formula & symmetry & case & method & remark & result & observed \\
\hline
CrNiTe2 & P-3m1 & - & SevenNet-l3i5 (machine-learned potential) & - & formation energy -0.15 eV per atom & - \\
Cd4SeTe3 & R3m & at 4 GPa & LAK & - & computed VBM–CBM gap 1.07 eV & - \\
CrYKO$_3$ & Imm2 & - & GGA-PBEsol & not the ground state & volume 13.2 Å^3/atom & - \\
SnNiO$_2$Cl$_2$ & - & sheet, +0.75% uniaxial strain along a shortest lattice vector & HSEsol & doubtful & CBM depth below vacuum 4.13 eV & - \\
Al5P3As2 & I-4m2 & -2.25% biaxial strain in the (110) plane, other dimensions held & r²SCAN & without LO-TO splitting & highest optical phonon frequency at Γ 482 cm-1 & - \\
1T-SnSe2 & P-3m1 & +3% biaxial strain in the (0001) plane, other dimensions held & SevenNet-0+D3(BJ) (machine-learned potential) & without LO-TO splitting & highest optical phonon frequency at Γ 180 cm-1 & - \\
tin(II) oxide & - & sheet, on the lattice of PbO & GGA-PBEsol & - & CBM depth below vacuum 2.93 eV & - \\
TiO2 & P3221 & +1.6% uniaxial strain along [1-100], other dimensions held & RPBE & - & computed lowest direct bandgap 3.474 eV & unstrained TiO2 (anatase, I41/amd): smallest direct gap = 3.98 eV (experiment quoted from earlier work) \\
AlGa$_5$N$_6$ & P3m1 & - & GFN1-xTB (tight binding) & - & bulk modulus K 97 GPa & - \\
In2SeS & P-6m2 & -1% biaxial strain in the (0001) plane & rev-vdW-DF2 & - & m$_e$* 0.10 m_e & - \\
CoNiSi2 & Pmn21 & +2.25% shear strain between [001] and [010] & SevenNet-l3i5 (machine-learned potential) & doubtful: it relaxed to a cell whose proportions differ from the given one's by over 8% & E(ε) − E(0) 1.172 meV atom⁻¹; τ 1.440 GPa & - \\
Pb3HfZr2O9 & P3m1 & - & SevenNet-l3i5 (machine-learned potential) & - & frequency of the lowest Γ-point optical mode (negative values denote imaginary frequencies) 30.07 cm-1 & - \\
Zn$_5$Mg$_3$SSe$_7$ & Pm & -1.5% biaxial strain in the (010) plane & GGA-PBE & - & computed lowest direct bandgap 1.638 eV & - \\
Cu2InGaSe4 & I-4 & - & PBE0 & - & computed VBM–CBM gap 1.68 eV & - \\
Co$_4$GeSi$_3$ & P2$_1$ & +2.25% shear strain between [100] and [010] & GGA-PBEsol & - & E(ε) − E(0) 2.079 meV atom⁻¹; τ 2.723 GPa & - \\
AgLaO$_2$ & R$\bar{3}$m & at 10 GPa & r²SCAN & without LO-TO splitting & highest optical phonon frequency at Γ 640 cm-1 & - \\